{"formula": "TlIn4Cl2Br3", "sg": "C2/m", "xc": "PET-MAD-S 1.6 (machine-learned potential)", "remark": "doubtful: the cell and its end members may not have kept one structure", "ΔH_mix relative to Tl5Cl2Br3 (C2/m) and In5Cl2Br3 (C2/m) [meV per atom]": -0.809}
{"formula": "AgAlS2", "sg": "P3m1, No. 156", "measured": "AgAlS2 (chalcopyrite, I-42d): band gap = 3.13 eV", "xc": "HSE06 hybrid DFT", "calculated minimum direct energy gap [eV]": 2.936}
{"formula": "ilmenite-type NaNbO3", "sg": "R-3", "measured": "volume = 12.83 Å³/atom (diffraction)", "xc": "r2SCAN meta-GGA", "volume [Å^3/atom]": 12.8}
{"formula": "AgAl2KS4", "sg": "I-42m, No. 121", "xc": "r2SCAN meta-GGA", "ΔEf [eV/atom]": -1.09}
{"formula": "In3Te4", "sg": "R-3m, No. 166", "case": "ε_[1-100] = -0.75%, uniaxial", "xc": "DFT-LDA", "volume [Å^3/atom]": 29.5}
{"formula": "CdSeTe3Zn3", "sg": "R3m, No. 160", "xc": "Hartree-Fock+SOC", "calculated minimum direct energy gap [eV]": 7.398}
{"formula": "BInNP", "sg": "R3m, No. 160", "case": "at a pressure of 10 GPa", "xc": "HSE06 hybrid DFT", "calculated minimum direct energy gap [eV]": 1.100}
{"formula": "omega-phase Zr", "xc": "r2SCAN meta-GGA", "lowest zone-centre optic mode frequency (negative when imaginary) [cm-1]": 88.34}
{"formula": "Ca3V2O8", "sg": "C2/m", "xc": "HSE06 hybrid DFT", "volume [Å^3/atom]": 13.1}
{"formula": "PtPdAgZn", "sg": "Pmmm", "xc": "HSE06 hybrid DFT", "polycrystalline transverse sound velocity [km/s]": 1.728, "elastic Debye temperature θD [K]": 234.0}
{"formula": "CaN2Zr", "sg": "R-3m, No. 166", "case": "at a pressure of 8 GPa", "xc": "DFT (PBEsol)", "lowest zone-centre optic mode frequency (negative when imaginary) [cm-1]": 170.2}
{"formula": "AlBaGaPo4", "sg": "I222, No. 23", "xc": "r2SCAN+rVV10", "volume [Å^3/atom]": 37.3}
{"formula": "fluorite CeO2", "case": "+1.5% (111) biaxial strain", "measured": "unstrained CeO2 (Fm-3m): volume = 13.20 Å³/atom (diffraction)", "xc": "DFT (PBEsol)", "volume [Å^3/atom]": 13.3}
{"formula": "NSc2", "sg": "R-3m, No. 166", "xc": "PET-OMat-S (machine-learned potential)", "bulk modulus [GPa]": 92}
{"formula": "Y2CN2O2", "sg": "P-3m1", "case": "-1.5% biaxial strain in the (0001) plane", "xc": "r2SCAN meta-GGA", "lattice parameter a [Å]": 3.651, "unit-cell parameter c [Å]": 8.278, "ρ [g cm⁻³]": 4.341, "mean distance to the closest neighbouring atom [Å]": 1.783, "minimum first-shell distance around C [Å]": 1.229, "largest C–ligand distance in the first coordination shell [Å]": 1.229}
{"formula": "S2Se4Sn3", "sg": "P-3m1, No. 164", "case": "+1.5% (0001) biaxial strain", "xc": "r2SCAN+rVV10", "volume [Å^3/atom]": 25.6}
{"formula": "Rh3V2", "sg": "Immm, No. 71", "case": "at a pressure of 12 GPa", "xc": "HSE06 hybrid DFT", "lowest zone-centre optic mode frequency (negative when imaginary) [cm-1]": 108.0}
{"formula": "Cs4HgP2", "sg": "R-3m, No. 166", "xc": "DFT (PBEsol)", "remark": "doubtful", "mean electronic dielectric constant ε∞": 5.534, "κl,avg (300 K) [W/mK]": 0.662, "lattice thermal conductivity perpendicular to the c axis at 300 K [W/mK]": 0.683, "lattice thermal conductivity parallel to c (300 K) [W/mK]": 0.621, "directionally averaged lattice thermal conductivity at 300 K without isotope scattering [W/mK]": 0.663, "mean long-wavelength refractive index": 2.352}
{"formula": "ScLiS2", "sg": "R-3m", "xc": "optB86b-vdW", "calculated electronic band gap [eV]": 1.69}
{"formula": "Ca2CuRh3", "sg": "R-3m, No. 166", "xc": "DFT (PBEsol)", "lowest zone-centre optic mode frequency (negative when imaginary) [cm-1]": 100.3}
{"formula": "Au2HPS4", "sg": "P1, No. 1", "xc": "TASK", "hole effective mass mh* harmonically averaged over directions [m0]": 1.050}
{"formula": "HfO8Si3", "sg": "C2/m, No. 12", "xc": "r2SCAN meta-GGA", "volume [Å^3/atom]": 8.9}
{"formula": "B4InScZr2", "sg": "Cmmm, No. 65", "xc": "DFT (PBEsol)", "volume [Å^3/atom]": 14.3}
{"formula": "BCaNi3", "sg": "P4mm, No. 99", "case": "with the lattice vectors of CaPt3B", "xc": "LDA (VWN)", "calculated electronic band gap [eV]": 0.00}